Within LAK, ordered Cd0.875Zn0.125Se [P3m1] (remark: doubtful: it includes the strain energy of another functional's geometry) is found to have a formation energy from the elements of -0.82 eV/atom. the lanthanum iridium germanide LaIrGe [I4_1md] was studied in vdW-DF-cx, where its formation energy from the elements equals -0.76 eV/atom. ZrVS2Se2 [P3m1] (in the HfZrS2Se2 lattice) was studied in LDA, where its total magnetic moment per atom equals 0.17 μ_B/atom. Within EAM (force field), intermetallic Ni3Pd [P-6m2] is found to have a V/N of 12.1 A^3/atom. Within MACE-MPA-0 (machine-learned potential), the indium aluminum oxide InAlO3 [R-3c] is found to have a VRH shear modulus G of 49.84 GPa, a Hill-averaged Young's modulus of 136.6 GPa, an elastic stiffness coefficient c11 of 288.2 GPa, an elastic stiffness coefficient c12 of 233.2 GPa, an elastic stiffness coefficient c13 of 80.20 GPa and an elastic stiffness coefficient c33 of 262.4 GPa. A 2D sheet of TiSeTe was studied in PBE (remark: doubtful), where its work function equals 4.88 eV. AlIn2PAs2 [P3m1] was studied in PET-OMAD-S (machine-learned potential), where its formation energy from the elements equals -0.26 eV/atom. Within PBE+D3(BJ), WVS4 [P-3m1] (+2% biaxial strain in the (0001) plane) is found to have an a-axis lattice constant of 3.209 Å, a c lattice constant of 23.52 Å, a density of 5.747 g/cc, a ⟨dNN⟩ of 2.388 Å, a minimum first-shell distance around S of 2.357 Å and a longest S bond length in the first coordination shell of 2.418 Å. ZnCdSSe [P3m1] (external pressure of 4 GPa) was studied in PBE, where its a-axis lattice constant equals 4.009 Å, its c lattice constant equals 13.36 Å, its density equals 5.155 g/cc, its ⟨dNN⟩ equals 2.423 Å, its minimum first-shell distance around Zn equals 2.314 Å and its longest Zn bond length in the first coordination shell equals 2.450 Å. CaPbTi2O6 [P4/mmm] (at 2 GPa) was studied in CHGNet 0.3.0 (machine-learned potential), where its V/N equals 12.0 A^3/atom. Within PBEsol, Ti2Si3C3Sn2 [R3m] (remark: doubtful: it includes the strain energy of another functional's geometry) is found to have a formation energy from the elements of 0.33 eV/atom. Within PET-MAD-S 1.6 (machine-learned potential), Pt3PdGeSi3 [Pm] is found to have a V/N of 15.4 A^3/atom. the magnesium gallium oxide Mg4Ga2O7 [P6_3/mmc] was studied in PBEsol, where its formation energy from the elements equals -2.37 eV/atom. Within PBE+D3(BJ), β-Mg2P2O7 [C2/m] is found to have a V/N of 11.0 A^3/atom. Measurements on it find a volume of 10.69 Å³/atom (diffraction). intermetallic YGa2 [P6/mmm] (+1.5% axial strain in the [0001] direction) was studied in LDA (remark: without LO-TO splitting), where its top zone-centre optical mode equals 287 cm⁻¹. Within PBEsol, MgGeN2 [P3m1] (+1.5% uniaxial strain along [0001]) is found to have a lowest ω_opt(Γ) (< 0 if imaginary) of 153.6 cm⁻¹.